MgRhAs2 (space group R3m) was studied in PBE, where its ρ equals 4.810 g cm⁻³, its average nearest-neighbour interatomic distance equals 2.421 Å, its lattice parameter along the a axis equals 4.085 Å, its c-axis length equals 19.85 Å and its average distance from the Rh site to its 4 nearest neighbors equals 2.391 Å. Within PBE, HfMoTi<sub>2</sub>O<sub>8</sub> (space group P422) is found to have a ρ of 6.700 g cm⁻³, an average nearest-neighbour interatomic distance of 1.935 Å, a lattice parameter along the a axis of 5.037 Å, a c-axis length of 4.866 Å and an average distance from the Mo site to its 8 nearest neighbors of 2.149 Å. ordered AlTe<sub>0.25</sub>Se<sub>0.25</sub>S<sub>0.5</sub> (space group P3m1) was studied in PBE+D3(BJ), where its ρ equals 3.238 g cm⁻³, its average nearest-neighbour interatomic distance equals 2.439 Å, its lattice parameter along the a axis equals 3.724 Å, its c-axis length equals 16.16 Å and its average distance from the Al site to its 4 nearest neighbors equals 2.473 Å. Pd (space group Fm-3m) was studied in PBEsol, where its ρ equals 12.10 g cm⁻³, its average nearest-neighbour interatomic distance equals 2.744 Å, its lattice parameter along the a axis equals 3.880 Å and its average distance from the Pd site to its 12 nearest neighbors equals 2.744 Å. Experiment gives Pd (Fm-3m) a density of 12.02 g/cm³ (at STP) and a = 3.891 Å (fcc, powder, 298 K, X-ray diffraction). ScGe<sub>2</sub>SbSe<sub>5</sub> (space group P3m1) was studied in r2SCAN+rVV10, where its ρ equals 5.457 g cm⁻³, its average nearest-neighbour interatomic distance equals 2.729 Å, its lattice parameter along the a axis equals 3.944 Å, its c-axis length equals 15.97 Å and its average first-shell bond length around the Se site equals 2.776 Å. Within PBE, TaMoN2 (space group P3m1) is found to have a ρ of 12.03 g cm⁻³, an average nearest-neighbour interatomic distance of 2.195 Å, a lattice parameter along the a axis of 2.901 Å, a c-axis length of 11.56 Å and an average distance from the Ta site to its 6 nearest neighbors of 2.230 Å. VReS3Te (space group Pmn2_1, No. 31) was studied in PBE+D3(BJ), where its ρ equals 6.990 g cm⁻³, its average nearest-neighbour interatomic distance equals 2.400 Å, its lattice parameter along the a axis equals 3.183 Å, its b lattice parameter equals 5.500 Å, its c-axis length equals 12.51 Å and its average distance from the Re site to its 4 nearest neighbors equals 2.367 Å. InGa<sub>2</sub>N<sub>2</sub>Bi (space group P3m1) was studied in PBEsol, where its ρ equals 7.481 g cm⁻³, its average nearest-neighbour interatomic distance equals 2.134 Å, its lattice parameter along the a axis equals 3.315 Å, its c-axis length equals 11.46 Å and its average distance from the N site to its 4 nearest neighbors equals 2.031 Å. Within r²SCAN, CoCu<sub>2</sub>Sn (space group P-6m2) (remark: not the ground state; doubtful: the run may have ended in a false, metastable or unconverged electronic or spin state) is found to have a ρ of 7.767 g cm⁻³, an average nearest-neighbour interatomic distance of 2.445 Å, a lattice parameter along the a axis of 3.957 Å, a c-axis length of 4.804 Å and an average distance from the Co site to its 6 nearest neighbors of 2.560 Å. Within r²SCAN, InAgRb2Cl6 double perovskite (space group Fm-3m, No. 225) (under biaxial strain of -1% in the (001) plane) is found to have a ρ of 3.616 g cm⁻³, an average nearest-neighbour interatomic distance of 2.755 Å, a smallest first-neighbour distance of rubidium of 3.644 Å, a d<sub>max</sub> from Rb to its first coordination shell of 3.677 Å and a lattice strain perpendicular to the (001) planes of 0.813 %. wurtzite ZnO (space group P6<sub>3</sub>mc) was studied in PBEsol, where its ρ equals 5.697 g cm⁻³, its average nearest-neighbour interatomic distance equals 1.973 Å, its lattice parameter along the a axis equals 3.238 Å, its c-axis length equals 5.226 Å and its shortest Zn nearest-neighbor distance equals 1.973 Å. Measurements on it find a density of 5.68 g/cm³ (hexagonal (6mm), single crystal) and a = 3.25, c = 5.21 Å. Within PBE, Ba<sub>2</sub>AlNbO<sub>6</sub> (space group P4/mmm) is found to have a ρ of 6.149 g cm⁻³, an average nearest-neighbour interatomic distance of 2.152 Å, a lattice parameter along the a axis of 4.043 Å, a c-axis length of 8.103 Å and an average distance from the Al site to its 6 nearest neighbors of 2.038 Å. Within PBEsol, NaCl-type ZnS is found to have a ρ of 5.111 g cm⁻³, an average nearest-neighbour interatomic distance of 2.511 Å, a lattice parameter along the a axis of 5.022 Å and an average distance from the Zn site to its 6 nearest neighbors of 2.511 Å. Experiment gives ZnS (phase not stated) a density of 4100 kg/m³ (Ag-activated scintillator). Within PBEsol, Ti<sub>4</sub>Cr<sub>2</sub>CN (space group P-3m1) is found to have a ρ of 5.417 g cm⁻³, an average nearest-neighbour interatomic distance of 2.231 Å, a lattice parameter along the a axis of 2.924 Å, a c-axis length of 13.31 Å and an average distance from the Cr site to its 12 nearest neighbors of 2.814 Å. Within rev-vdW-DF2, Au<sub>2</sub>PbSnS<sub>5</sub> (space group P3m1) is found to have a ρ of 7.627 g cm⁻³, an average nearest-neighbour interatomic distance of 2.612 Å, a lattice parameter along the a axis of 3.839 Å, a c-axis length of 15.02 Å and an average distance from the Au site to its 6 nearest neighbors of 2.613 Å. ScBN<sub>2</sub> (space group P3m1) was studied in PBEsol, where its ρ equals 3.481 g cm⁻³, its average nearest-neighbour interatomic distance equals 1.688 Å, its lattice parameter along the a axis equals 3.044 Å, its c-axis length equals 4.980 Å and its average distance from the B site to its 4 nearest neighbors equals 1.739 Å. rock-salt AlN was studied in PBE, where its ρ equals 4.039 g cm⁻³, its average nearest-neighbour interatomic distance equals 2.035 Å, its lattice parameter along the a axis equals 4.070 Å and its shortest Al nearest-neighbor distance equals 2.035 Å. In experiments on it, a = 4.045 Å (rock-salt (B1), X-ray powder diffraction). In experiments on AlN (P63mc), the density is 3.28 g/cm³ (substrate ceramic). Within PBE, Fe2ZrO4 (space group Fd-3m) is found to have a ρ of 5.266 g cm⁻³, an average nearest-neighbour interatomic distance of 2.026 Å, a lattice parameter along the a axis of 8.765 Å and an average distance from the Zr site to its 4 nearest neighbors of 1.978 Å. Within PBE, ReAg (space group Cmmm) is found to have a ρ of 15.15 g cm⁻³, an average nearest-neighbour interatomic distance of 2.652 Å, a lattice parameter along the a axis of 3.030 Å, a b lattice parameter of 4.354 Å, a c-axis length of 4.885 Å and an average distance from the Re site to its 14 nearest neighbors of 2.947 Å. Pt7Ag (space group Fm-3m) was studied in PBEsol, where its ρ equals 20.20 g cm⁻³, its average nearest-neighbour interatomic distance equals 2.777 Å, its lattice parameter along the a axis equals 7.854 Å and its average distance from the Ag site to its 12 nearest neighbors equals 2.777 Å. YFeSi (space group P4/nmm) was studied in PBEsol, where its ρ equals 5.582 g cm⁻³, its average nearest-neighbour interatomic distance equals 2.486 Å, its lattice parameter along the a axis equals 3.987 Å, its c-axis length equals 6.468 Å and its average distance from the Fe site to its 4 nearest neighbors equals 2.301 Å. Experimentally, YFeSi (P4/nmm) has c = 6.8 Å (powder). ordered SnSe<sub>0.75</sub>Te<sub>0.25</sub> (space group R-3m) was studied in PBEsol, where its ρ equals 6.343 g cm⁻³, its average nearest-neighbour interatomic distance equals 2.999 Å, its lattice parameter along the a axis equals 4.271 Å, its c-axis length equals 41.72 Å and its average distance from the Sn site to its 6 nearest neighbors equals 3.018 Å. Within r²SCAN, NbWAl<sub>6</sub> (space group P4/mmm) is found to have a ρ of 5.946 g cm⁻³, an average nearest-neighbour interatomic distance of 2.701 Å, a lattice parameter along the a axis of 3.820 Å, a c-axis length of 8.395 Å and an average distance from the Nb site to its 12 nearest neighbors of 2.811 Å. Ga<sub>7</sub>P<sub>3</sub>Sb<sub>4</sub> (space group Imm2) was studied in PBE, where its ρ equals 4.908 g cm⁻³, its average nearest-neighbour interatomic distance equals 2.536 Å, its lattice parameter along the a axis equals 4.183 Å, its b lattice parameter equals 4.183 Å, its c-axis length equals 41.29 Å and its average distance from the Ga site to its 4 nearest neighbors equals 2.563 Å.